{"formula": "TiNi5", "sg": "C2/m", "xc": "r2SCAN meta-GGA", "density of states within about 0.2 eV of the Fermi level [states/eV per atom]": 1.017}
{"formula": "V₂NbCo₃", "sg": "P4/mmm", "xc": "DFT (PBEsol)", "lowest optical phonon at the zone centre (negative if imaginary) [cm⁻¹]": 112.4}
{"formula": "Nb₃Cr", "sg": "P4/mmm", "xc": "DFT (PBEsol)", "bulk modulus [GPa]": 197}
{"formula": "MnCoB₂", "sg": "Pmc2₁", "xc": "HSE06 hybrid DFT", "calculated band gap [eV]": 0.00}
{"formula": "LaPdPb₂", "sg": "Cmcm", "xc": "HSE12+SOC", "calculated band gap [eV]": 0.00}
{"formula": "SeO2", "sg": "P212121", "case": "at 3 GPa", "xc": "r²SCAN+D3(BJ)", "remark": "doubtful", "hole mass (harmonic mean over directions) [m_e]": 2.943}
{"formula": "YHf₂Al₄", "sg": "I4/mmm", "case": "ε_biax = +1.6% in the (001) plane, all other strains zero", "xc": "DFT (PBEsol)", "density of states within about 0.2 eV of the Fermi level [states/eV per atom]": 0.834, "energy relative to the unstrained cell [meV/atom]": 7.401, "mean in-plane stress, positive in tension [GPa]": 3.681}
{"formula": "Al₅NAs₂P₂", "sg": "R3m", "xc": "PET-OMat-S (machine-learned potential)", "shear modulus (Hill average) [GPa]": 31.12, "Young's modulus (Hill average) [GPa]": 82.87, "elastic constant C11 [GPa]": 115.1, "elastic constant C12 [GPa]": 75.24, "elastic constant C13 [GPa]": 44.59, "elastic constant C33 [GPa]": 181.6}
{"formula": "FeCu₇", "sg": "Fm3̄m", "xc": "DFT (PBEsol)", "calculated band gap [eV]": 0.00}
{"formula": "AsFI₂", "sg": "Cm", "xc": "rev-vdW-DF2", "remark": "doubtful", "hole mass (harmonic mean over directions) [m_e]": 0.474}
{"formula": "CsRbSnF₆", "sg": "P312", "xc": "PBEsol+D3(BJ)", "remark": "doubtful: it relaxed to a cell whose proportions differ from the given one's by over 8%", "mean electron mass [m_e]": 0.72}
{"formula": "ZrRhAl5", "sg": "P4/mmm", "case": "-2.4% biaxial strain in the (100) plane, other dimensions held", "xc": "SCAN", "density of states within about 0.2 eV of the Fermi level [states/eV per atom]": 0.301}
{"formula": "K2SrCd2Te4", "sg": "C2/m", "case": "-2.4% biaxial strain in the (010) plane, other dimensions held", "xc": "HSE06 hybrid DFT", "mean distance to the nearest neighbour [Å]": 3.039, "shortest distance from Te to its first shell of neighbours [Å]": 2.758, "longest distance from Te to its first shell of neighbours [Å]": 2.967}
{"formula": "ordered Mg₀.₅Cd₀.₅BeTe₂", "sg": "P3m1", "xc": "r²SCANh", "calculated band gap [eV]": 2.55}
{"formula": "Nb2Re2S5Te3", "sg": "P3m1", "xc": "BEEF-vdW", "density of states within about 0.4 eV of the Fermi level [states/eV per atom]": 0.794}
{"formula": "α-Bi", "case": "+1.5% uniaxial deformation along [112̄0], cell otherwise fixed", "xc": "DFT (PBEsol)", "energy relative to the unstrained cell [meV/atom]": 1.724, "uniaxial stress, positive in tension [GPa]": 1.112}
{"formula": "Mg2GdAu", "sg": "I4/mmm", "xc": "DFT (PBEsol)", "longitudinal speed of sound in a polycrystal [km/s]": 3.545, "transverse speed of sound in a polycrystal [km/s]": 1.858, "elastic Debye temperature [K]": 226.7}
{"formula": "PbMoO₄", "sg": "I4₁/amd", "xc": "DFT (PBEsol)", "hole mass (harmonic mean over directions) [m_e]": 0.589, "shear modulus (Hill average) [GPa]": 17.87, "Young's modulus (Hill average) [GPa]": 49.35, "elastic constant C11 [GPa]": 111.5, "elastic constant C12 [GPa]": 30.95, "experiment": "PbMoO4 (I41/a): shear modulus = 24 GPa, Young's modulus = 66 GPa"}
{"formula": "TaNbGe", "sg": "P6̄2m", "xc": "PET-OMat-S (machine-learned potential)", "elastic constant C44 [GPa]": 81.62, "Poisson's ratio (Hill average)": 0.333, "longitudinal speed of sound in a polycrystal [km/s]": 5.020, "transverse speed of sound in a polycrystal [km/s]": 2.513, "elastic Debye temperature [K]": 324.8}
{"formula": "LiLaAu₂Zn₂", "sg": "C2/m", "xc": "SevenNet-l3i5 (machine-learned potential)", "remark": "without LO-TO splitting", "top optical phonon [cm-1]": 222}
{"formula": "NiPt", "sg": "Pmma", "case": "at 3 GPa", "xc": "DFT (PBEsol)", "density of states within about 0.2 eV of the Fermi level [states/eV per atom]": 1.629, "mean Fermi velocity [10⁵ m/s]": 2.363, "spin polarisation near the Fermi level [%]": -48.76, "largest spin moment on one atom [μB]": 0.657, "experiment": "Ni0.5Pt0.5 (alloy, Fm-3m) at ambient pressure: ordered moment = 0.28 μB (for Ni, magnetic diffuse neutron scattering)"}
{"formula": "Cu₂ZnSiS₄", "sg": "Ama2", "xc": "HSE06 hybrid DFT", "calculated smallest direct gap [eV]": 2.437, "experiment": "Cu2ZnSiS4 (wurtz-stannite, Pmn21): smallest direct gap = 3.32 eV (300 K)"}
{"formula": "NaAuC₂", "sg": "P4/mmm", "xc": "r2SCAN meta-GGA", "volume [Å³/atom]": 18.1}
{"formula": "Hf₃Co", "sg": "Cmcm", "xc": "HSE06 hybrid DFT", "calculated band gap [eV]": 0.00}
{"formula": "NbMoIr2Co4", "sg": "Amm2", "xc": "PBEsol+DMFT", "largest lasting moment of a d shell in the paramagnet [μB]": 0.351, "largest instantaneous moment of a d shell [μB]": 1.774, "mass enhancement of the quasiparticles": 1.532}
{"formula": "ZrV₂CrC₄", "sg": "R3m", "xc": "DFT (PBEsol)", "density of states within about 0.2 eV of the Fermi level [states/eV per atom]": 0.580, "spin polarisation near the Fermi level [%]": 17.05, "largest spin moment on one atom [μB]": 1.040}
{"formula": "Cl", "sg": "Cmce", "case": "at 1.5 GPa", "xc": "rev-vdW-DF2", "volume [Å³/atom]": 23.1, "experiment": "Cl (Cmce) at ambient pressure: volume = 27.89 Å³/atom (55 K, diffraction)"}
{"formula": "Li₅PO", "sg": "P4/mmm", "xc": "DFT (PBEsol)", "remark": "doubtful: the cell is unstable against strain in DFT", "elastic constant C11 [GPa]": 125.9, "elastic constant C12 [GPa]": 17.74, "elastic constant C13 [GPa]": 26.28, "elastic constant C33 [GPa]": 101.0, "elastic constant C44 [GPa]": -13.68}
{"formula": "CuGaClBr3", "sg": "P1", "xc": "r2SCAN meta-GGA", "lowest optical phonon at the zone centre (negative if imaginary) [cm⁻¹]": 40.06}
{"formula": "Cs2UO4", "sg": "I4/mmm", "xc": "DFT (PBEsol)", "static permittivity": 12.4}
{"formula": "NaInSe2", "sg": "I-42d", "xc": "HSE06 hybrid DFT", "mean electron mass [m_e]": 0.24}
{"formula": "ScPtNiCu", "sg": "Pmmm", "xc": "PBEsol+SOC", "density of states within about 0.2 eV of the Fermi level [states/eV per atom]": 0.226}